First-principles data

According to SCAN+rVV10, HfNTa₂ (P4/nmm) has an atomic volume of 14.7 Å3/atom.
At the r2SCAN level, black orthorhombic CsI₃Pb (ε_[100] = -0.8%, uniaxial) shows an atomic volume of 46.5 Å3/atom. Measurements on unstrained CsI3Pb (Pnma) find a volume of 47.46 Å³/atom (295 K, diffraction).